DFT results

Q: What does r2SCAN meta-GGA give for Al8Fe4La (No. 1)?
A: The volume per atom is 15.4 Å³/atom.

Task: estimate the r2SCAN meta-GGA result for LaZn2 (No. 74).
Answer: magnetization M 0.00 μB/atom

Q: What does r2SCAN+rVV10 give for GaPtTaTe5 (No. 147)?
A: The ρ is 7.96 g/cm^3, the formation energy with respect to competing phases is 125 meV per atom, the cohesive energy per atom is 4.05 eV atom⁻¹ and the N(EF) is 0.31 per eV per atom.

Task: estimate the r2SCAN meta-GGA result for MgHf2Ta2N6H2 (R-3m).
Answer: ρ 10.29 g/cm^3 and cohesive energy per atom 6.22 eV atom⁻¹

Task: estimate the r2SCAN+rVV10 result for the (100) facet of BrClGd (No. 6).
Answer: surface energy γ 0.10 J m⁻²

Q: What does r2SCAN+rVV10 give for La2P4Zn3 (No. 194)?
A: The ρ is 5.05 g/cm^3, the formation energy with respect to competing phases is 20 meV per atom and the cohesive energy per atom is 4.05 eV atom⁻¹.

Q: What does HSE06 hybrid DFT give for Ba5O13Re2Ti2 (No. 63) (remark: the magnetic order is undecided)?
A: The maximum atomic magnetic moment μ_max is 1.38 μB, the saturation magnetic polarisation Js is 0.00 T and the energy of the lowest non-ferromagnetic order relative to the ferromagnetic state is -85 meV per magnetic atom.

Task: estimate the r2SCAN meta-GGA result for the (110) facet of Fe3Ni4 (No. 139).
Answer: electron work function 4.92 eV

Q: What does r2SCAN+U give for FeGeNi4O8 (No. 160)?
A: The theoretical band-gap energy is 0.00 eV.

Task: estimate the r2SCAN meta-GGA result for LaNbO3 (No. 61).
Answer: formation energy per atom -3.23 eV atom⁻¹

Task: estimate the r2SCAN meta-GGA result for W3Ru3Cd (Cm).
Answer: ρ 14.64 g/cm^3, formation energy with respect to competing phases 72 meV per atom, cohesive energy per atom 6.22 eV atom⁻¹ and N(EF) 0.63 per eV per atom

Q: What does r2SCAN+rVV10 give for As5NbTi3 (No. 8)?
A: The volume per atom is 17.7 Å³/atom.

As measured, CoSi (P213) has a bulk modulus of 207 GPa.
Q: What does r2SCAN meta-GGA give for B20 cobalt monosilicide (No. 198)?
A: The compression modulus is 246 GPa.

Task: estimate the r2SCAN+rVV10 result for NbPd2Se5Y (No. 8).
Answer: ρ 6.57 g/cm^3, formation energy with respect to competing phases 86 meV per atom, cohesive energy per atom 4.73 eV atom⁻¹ and N(EF) 0.18 per eV per atom

Task: estimate the r2SCAN meta-GGA result for Al6N3O (No. 156).
Answer: formation energy per atom -1.46 eV atom⁻¹

Task: estimate the r2SCAN+rVV10 result for Bi2MnS6Sn (No. 12).
Answer: formation energy per atom -0.57 eV atom⁻¹

Task: estimate the r2SCAN meta-GGA result for Ga5O4Ru (No. 1).
Answer: magnetization M 0.00 μB/atom

Q: What does r2SCAN+rVV10 give for Ta2NiO4Se2 (P21/c)?
A: The formation energy per atom is -2.10 eV atom⁻¹.

Task: estimate the r2SCAN meta-GGA result for MgGa2TiO6 (P-1).
Answer: formation energy per atom -2.64 eV atom⁻¹

Task: estimate the r2SCAN meta-GGA result for the (210) surface of ZrNiSi (Pnma) (no spin).
Answer: surface energy γ 2.10 J m⁻²

Q: What does r2SCAN+rVV10 give for Al2S6TiZn (No. 8) (no spin)?
A: The ρ is 3.24 g/cm^3 and the cohesive energy per atom is 4.54 eV atom⁻¹.

Task: estimate the HSE06 hybrid DFT result for CsGeS4Sc (No. 23).
Answer: theoretical direct gap Eg^dir 3.71 eV

Q: What does GGA-PBEsol give for the (0001) facet of Nb4Se6Te2Ti (No. 194)?
A: The electron work function is 3.66 eV.

Q: What does PET-MAD, harmonic, on a structure that the potential relaxed and DFT didn't give for As3Au5CaNi (No. 6)?
A: The wavenumber of the lowest-lying q = 0 optical phonon computed with an ML potential (negative for an unstable mode) is -1 cm⁻¹, the ML-potential frequency of the top Gamma-point phonon excluding the LO shift is 286 cm⁻¹, the MLIP-predicted frequency of the softest cell-doubling mode (negative for an unstable mode) is -2 cm⁻¹ and the maximum phonon frequency (machine-learning potential) is 286 cm⁻¹.

Q: What does GGA-PBEsol give for the (01-12) facet of CMgN2Ti2 (No. 164)?
A: The surface energy γ is 1.41 J m⁻².

Q: What does r2SCAN+U give for CaFeO4Ru (No. 14)?
A: The theoretical band-gap energy is 0.53 eV.

Task: estimate the r2SCAN+rVV10 result for In3P2 (No. 115).
Answer: formation energy per atom -0.22 eV atom⁻¹

Q: What does r2SCAN+DMFT at 600 K with a fixed double counting give for CMn3V (No. 221) (double counting: fixed, bands: r2scan, kelvin: 600)?
A: The smaller of the magnetic-ion shares of the valence and conduction band edge states in DMFT, taken as 0 when no gap exists or a wide band sets it is 0.00 %.

Q: What does r2SCAN+rVV10 give for Rb3SbTe4 (No. 62)?
A: The volume per atom is 43.2 Å³/atom.

Task: estimate the r2SCAN meta-GGA result for BaBi2CdIn (No. 166).
Answer: compression modulus 34 GPa

Task: estimate the r2SCAN meta-GGA result for AlGa2Ho4Si2 (No. 12).
Answer: ρ 7.65 g/cm^3, formation energy with respect to competing phases 29 meV per atom and N(EF) 0.61 per eV per atom

Task: estimate the HSE06+D3 result for AuMnNbS4 (No. 156).
Answer: formation energy per atom -0.77 eV atom⁻¹